First-principles data

Calculations on HfWC2 (space group P4/mmm, tetragonal) (fixed HfTaC2 cell) with DFT (PBEsol) yield a density of states within about 0.2 eV of the Fermi energy of 0.366 states/eV per atom, a mean Fermi velocity ⟨vF⟩ of 7.510 10⁵ m/s, a shear modulus (VRH average) of 190.9 GPa, a Young's modulus E in the Hill approximation of 463.5 GPa, an elastic stiffness constant C11 of 499.0 GPa and an elastic stiffness constant C12 of 209.6 GPa.
Calculations on IrCo (space group R-3m) with DFT-LDA yield a magnetic moment of 0.0 μB per atom.
With optB88-vdW, we obtain for titanium digermanide (TiGe2) (space group I4/mmm, tetragonal) a ΔHf of -0.1 eV per atom.
With DFT (PBEsol), we obtain for macedonite (PTO) (external pressure of 2.5 GPa) (remark: without LO-TO splitting) a maximum zone-center phonon frequency (no LO-TO splitting) of 612 cm^-1. Measurements on PbTiO3 (tetragonal perovskite, P4mm) at ambient pressure find a highest zone-centre phonon of 626.8 cm⁻¹ (ceramic, 300 K, unpolarised Raman).
With r2SCAN meta-GGA, we obtain for Ni4Pt2Si3 (space group Amm2) a density of states within about 0.2 eV of the Fermi energy of 0.222 states/eV per atom.
With DFT (PBEsol), we obtain for InBAsSb (space group Pmm2, orthorhombic) a ΔHf of 0.3 eV per atom.
Calculations on PtMnO4 (space group Cmmm, orthorhombic) with PET-OMat-S (machine-learned potential) yield an average volume per atom of 11 Å3/atom.
Calculations on Ga3AlN3P (space group P3m1) with PET-MAD-S 1.6 (machine-learned potential) yield a lowest Γ-point phonon frequency excluding acoustic modes (imaginary reported as negative) of 87.82 cm^-1.
Calculations on NiGe2 (space group Cmce) (-1% biaxial strain in the (001) plane) with r2SCAN meta-GGA yield a cell length a of 10.72 Å, a b-axis lattice constant of 5.678 Å, a unit-cell parameter c of 5.764 Å, a density of 7.718 g/cm³, an average distance from each atom to its closest neighbor of 2.475 Å and a minimum first-shell distance around Ge of 2.467 Å. In the lab, NiGe2 (Cmce) shows a = 10.83, b = 5.763, c = 5.762 Å (on the paper's own axes).
Calculations on InBN2 (space group P3m1) with LAK yield an electron effective mass of 0.22 m0.
With DFT-LDA, we obtain for Zn2SbBr (space group R3m, rhombohedral) (remark: without LO-TO splitting) a maximum zone-center phonon frequency (no LO-TO splitting) of 236 cm^-1.
With PBE+D3(BJ), we obtain for ordered InTe0.25Se0.25S0.5 (space group Pm, monoclinic) a directionally averaged hole effective mass (harmonic mean) of 0.374 m0.
With DFT (PBEsol), we obtain for ordered Hf0.5Ti0.5O2 (space group P21, monoclinic) (biaxially strained by -0.75% in the (001) plane) a maximum first-shell Hf–neighbour separation r_max of 2.201 Å.
Calculations on Ta2Nb2Si3Ge (space group Pm) (+1.5% biaxial strain in the (001) plane) with DFT (PBEsol) yield a cell length a of 4.993 Å, a b-axis lattice constant of 3.277 Å, a unit-cell parameter c of 7.864 Å, a density of 9.094 g/cm³, an average distance from each atom to its closest neighbor of 2.637 Å and a minimum first-shell distance around Ta of 2.621 Å.
Calculations on ordered Si0.5Ge0.5 (space group P3m1, trigonal) (biaxially strained by -1.5% in the (11-20) plane) with r2SCAN meta-GGA yield a calculated Eg^dir of 0.957 eV.
Calculations on VMo2Si6 (space group Fmmm, orthorhombic) with DFT (PBE) yield a density of 5.659 g/cm³, an average distance from each atom to its closest neighbor of 2.593 Å, a cell length a of 4.528 Å, a b-axis lattice constant of 7.864 Å, a unit-cell parameter c of 13.56 Å and an average Mo-site bond length (10 nearest neighbors) of 2.618 Å.
Calculations on Rb2InFeF6 (space group Fm-3m, cubic) with PBE+U yield a magnetic moment of 0.0 μB per atom.
With Tersoff (force field), we obtain for ordered Ge0.25Si0.75 (space group R3m, rhombohedral) (biaxially strained by +2% in the (0001) plane) an average volume per atom of 21 Å3/atom.
With r2SCAN+rVV10, we obtain for La2PbTiO6 (space group R-3) an average volume per atom of 15 Å3/atom.
Calculations on WReS4 (space group P-6m2, hexagonal) with rev-vdW-DF2 yield a density of states within about 0.2 eV of the Fermi energy of 0.575 states/eV per atom, a spin polarization near the Fermi level of 12.04 % and a maximum local spin moment of 0.313 Bohr magnetons.
Calculations on ordered Zr0.5Hf0.5S2 (space group P3m1, trigonal) with DFT (PBE) yield a calculated band-gap energy of 0.9 eV.
With LDA (VWN), we obtain for B2 CoFe (space group Pm-3m) a magnetic moment of 2.2 μB per atom. When CoFe (Pm-3m) is measured, the saturation moment per atom is 2.42 μB (ordered alloy).
Calculations on c-sodium thioantimonate ([001]–[110] shear strain: +4.5%) with HSE06@PBE yield a calculated Eg^dir of 2.965 eV.
Calculations on TaMoS2Se2 (space group P3m1, trigonal) (biaxially strained by -1.5% in the (0001) plane) with PBE+D3(BJ) yield a calculated band-gap energy of 0.0 eV.